DFT results

crystal & space group & system & method & result & lab value \\
\hline
A15 V3Ge & Pm-3n & - & DFT-PBEsol & lattice constant a 4.703 angstrom; crystal density 7.199 g/cm^3; mean nearest-neighbor separation 2.421 angstrom & a = 4.769 Å (beta-W type (A15), X-ray diffraction) \\
hexagonal-diamond Ge & - & - & DFT-PBEsol & lattice constant a 3.997 angstrom; cell length c 6.589 angstrom; crystal density 5.292 g/cm^3; mean nearest-neighbor separation 2.452 angstrom; shortest Ge–neighbor distance in the first coordination shell 2.452 angstrom; first-shell Ge bond distance (max.) 2.466 angstrom & Ge (P63/mmc): a = 3.986, c = 6.577 Å (nanostructure, synchrotron X-ray diffraction); Ge (diamond, Fd-3m): density 5.32 g/cm³ (298 K) \\
purple plague (AuAl$_2$) & - & - & DFT-PBEsol & lattice constant a 6.003 angstrom; crystal density 7.704 g/cm^3; mean nearest-neighbor separation 2.599 angstrom; shortest Al–neighbor distance in the first coordination shell 2.599 angstrom; first-shell Al bond distance (max.) 2.599 angstrom & a = 5.99 Å (C1 (fluorite or antifluorite type)), density 7.5 g/cm³ (C1) \\
rock-salt NaF & - & at 4.5 GPa & DFT-PBEsol & lattice constant a 4.519 angstrom; crystal density 3.022 g/cm^3; mean nearest-neighbor separation 2.260 angstrom; shortest Na–neighbor distance in the first coordination shell 2.260 angstrom; first-shell Na bond distance (max.) 2.260 angstrom; relative volume change -7.166 % & NaF (rock salt, Fm-3m) at ambient pressure: a = 4.629 Å; NaF (villiaumite, Fm-3m) at ambient pressure: density 2.78 g/cm³ \\
ilmenite-type MgGeO$_3$ & R-3 & - & DFT-PBEsol & lattice constant a 4.962 angstrom; cell length c 13.76 angstrom; crystal density 4.923 g/cm^3; mean nearest-neighbor separation 1.902 angstrom; average nearest-neighbor distance around Ge (CN = 6) 1.916 angstrom & a = 4.938, c = 13.743 Å (diffraction), density 4.97 g/cm³ (ilmenite) \\
tetragonal ordered W$_{0.75}$Mo$_{0.25}$ & P4/mmm & - & DFT-PBEsol & lattice constant a 4.452 angstrom; cell length c 3.148 angstrom; crystal density 17.23 g/cm^3; mean nearest-neighbor separation 2.726 angstrom & - \\
β-CoAl & - & at 3 GPa & DFT-PBEsol & lattice constant a 2.808 angstrom; crystal density 6.443 g/cm^3; mean nearest-neighbor separation 2.432 angstrom; shortest Al–neighbor distance in the first coordination shell 2.432 angstrom; first-shell Al bond distance (max.) 2.432 angstrom; relative volume change -1.448 % & CoAl (β, Pm-3m) at ambient pressure: a = 2.854 Å; CoAl (B2, Pm-3m) at ambient pressure: density 6.14 g/cm³ (from lattice parameters) \\
ZrMo$_2$ Laves phase & - & at 10 GPa & DFT-PBEsol & lattice constant a 7.418 angstrom; crystal density 9.213 g/cm^3; mean nearest-neighbor separation 2.774 angstrom; shortest Mo–neighbor distance in the first coordination shell 2.623 angstrom; first-shell Mo bond distance (max.) 2.623 angstrom; relative volume change -4.387 % & ZrMo2 (C15 Laves, Fd-3m) at ambient pressure: density 8605 kg/m³ (polycrystal, X-ray density); ZrMo2 (Laves, Fd-3m) at ambient pressure: a = 7.598 Å \\
arsenopyrite FeAsS & - & - & DFT-PBEsol & lattice constant a 5.661 angstrom; cell length b 5.593 angstrom; cell length c 5.684 angstrom; crystal density 6.491 g/cm^3; mean nearest-neighbor separation 2.224 angstrom; β angle of the conventional unit cell 112.2 degrees & a = 5.761, b = 5.684, c = 5.767 Å (single crystal, 298 K, single-crystal X-ray diffraction, on the paper's own axes), density 6 g/cm³ (arsenopyrite) \\
matlockite-type BaFI & - & - & DFT-PBEsol & lattice constant a 4.596 angstrom; cell length c 7.880 angstrom; crystal density 5.652 g/cm^3; mean nearest-neighbor separation 2.957 angstrom & a = 4.66, c = 7.95 Å (E0_1 type); BaFI (P4/nmm): density 5.45 g/cm³ (Eu-doped) \\
alpha-Sn & - & - & DFT-PBEsol & lattice constant a 6.541 angstrom; crystal density 5.636 g/cm^3; mean nearest-neighbor separation 2.832 angstrom; shortest Sn–neighbor distance in the first coordination shell 2.832 angstrom; first-shell Sn bond distance (max.) 2.832 angstrom & a = 6.49 Å (293 K, semiconducting tin), density 5.76 g/cm³ (α, 293 K) \\
AlB2-type VB2 & P6/mmm & at 15 GPa & DFT-PBEsol & lattice constant a 2.942 angstrom; cell length c 2.929 angstrom; crystal density 5.489 g/cm^3; mean nearest-neighbor separation 1.880 angstrom; shortest V–neighbor distance in the first coordination shell 2.243 angstrom; first-shell V bond distance (max.) 2.243 angstrom & VB2 (C32, P6/mmm) at ambient pressure: a = 3.01, c = 3.07 Å; VB2 (P6/mmm) at ambient pressure: density 5.05 g/cm³ \\
tetragonal sodium aluminum silicide NaAlSi & P4/nmm & - & DFT-PBEsol & lattice constant a 4.106 angstrom; cell length c 7.301 angstrom; crystal density 2.106 g/cm^3; mean nearest-neighbor separation 2.745 angstrom & a = 4.119, c = 7.362 Å (polycrystal) \\
infinite-layer CaCuO$_2$ & - & - & DFT-PBEsol & lattice constant a 3.817 angstrom; cell length c 3.150 angstrom; crystal density 4.908 g/cm^3; mean nearest-neighbor separation 2.050 angstrom & a = 3.85, c = 3.16 Å (tetragonal) \\
hcp Re & P63/mmc & -2.4% biaxial strain in the (0001) plane & DFT-PBEsol & lattice constant a 2.685 angstrom; cell length c 4.512 angstrom; crystal density 21.96 g/cm^3; mean nearest-neighbor separation 2.685 angstrom; shortest Re–neighbor distance in the first coordination shell 2.685 angstrom; first-shell Re bond distance (max.) 2.737 angstrom & unstrained Re (hcp (A3), P63/mmc): a = 2.755, c = 4.449 Å (293 K); unstrained Re (hexagonal, P63/mmc): density 21.04 g/cm³ (293 K) \\
wurtzite CdS & P6$_3$mc & - & DFT-PBEsol & lattice constant a 4.130 angstrom; cell length c 6.721 angstrom; crystal density 4.833 g/cm^3; mean nearest-neighbor separation 2.525 angstrom; shortest Cd–neighbor distance in the first coordination shell 2.525 angstrom; first-shell Cd bond distance (max.) 2.530 angstrom & a = 4.13, c = 6.69 Å (wurtzite), density 4.82 g/cm³ (hexagonal, 298 K) \\
RbLaO2 & R-3m & at 5 GPa & DFT-PBEsol & lattice constant a 3.657 angstrom; cell length c 18.79 angstrom; crystal density 5.870 g/cm^3; mean nearest-neighbor separation 2.531 angstrom; shortest O–neighbor distance in the first coordination shell 2.415 angstrom; first-shell O bond distance (max.) 2.415 angstrom & RbLaO2 (R-3m) at ambient pressure: a = 3.739, c = 19.64 Å (diffraction) \\
LaIrSi3 & I4mm & - & DFT-PBEsol & lattice constant a 4.255 angstrom; cell length c 9.814 angstrom; crystal density 7.765 g/cm^3; mean nearest-neighbor separation 2.524 angstrom; shortest Si–neighbor distance in the first coordination shell 2.367 angstrom; first-shell Si bond distance (max.) 2.588 angstrom & a = 4.278, c = 9.831 Å (BaNiSn3 type, powder x-ray diffraction) \\
CsLaS2 & R-3m & - & DFT-PBEsol & lattice constant a 4.284 angstrom; cell length c 23.79 angstrom; crystal density 4.425 g/cm^3; mean nearest-neighbor separation 3.041 angstrom; average nearest-neighbor distance around Cs (CN = 6) 3.497 angstrom & a = 4.303, c = 24.088 Å \\
rhombohedral thallium bismuth sulfide TlBiS$_2$ & R-3m & - & DFT-PBEsol & lattice constant a 4.084 angstrom; cell length c 21.70 angstrom; crystal density 7.590 g/cm^3; mean nearest-neighbor separation 2.904 angstrom & a = 4.104, c = 21.872 Å (295 K, diffraction) \\
rock-salt ScP & Fm-3m & - & DFT-PBEsol & lattice constant a 5.254 angstrom; crystal density 3.478 g/cm^3; mean nearest-neighbor separation 2.627 angstrom; average nearest-neighbor distance around Sc (CN = 6) 2.627 angstrom & a = 5.312 Å (X-ray diffraction), density 3.28 g/cm³ (X-ray) \\
rhombohedral ZnGeN$_2$ & R-3m & +2.4% biaxial strain in the (0001) plane & DFT-PBEsol & lattice constant a 3.025 angstrom; cell length c 14.89 angstrom; crystal density 7.006 g/cm^3; mean nearest-neighbor separation 2.103 angstrom; shortest Ge–neighbor distance in the first coordination shell 2.061 angstrom; first-shell Ge bond distance (max.) 2.061 angstrom & - \\
rock-salt HfN & - & - & DFT-PBEsol & lattice constant a 4.502 angstrom; crystal density 14.02 g/cm^3; mean nearest-neighbor separation 2.251 angstrom & a = 4.51 Å (NaCl type, powder, 302 K, X-ray diffraction), density 13.8 g/cm³ (NaCl type, X-ray density) \\
RuCuAl2 & P4/mmm & - & DFT-PBEsol & lattice constant a 3.040 angstrom; cell length c 5.657 angstrom; crystal density 6.943 g/cm^3; mean nearest-neighbor separation 2.562 angstrom & - \\